Na3Cu4S4 (Pbam): calculated and measured properties

Volume
- calculated, DFT (r2SCAN): 17.57 Å³/atom
- lab: 17.96 Å³/atom (diffraction)

Band gap
- calculated, hybrid DFT (HSE06): 0.00 eV
- calculated, DFT (r2SCAN): 0.00 eV
- lab: 0 eV (metallic, no gap)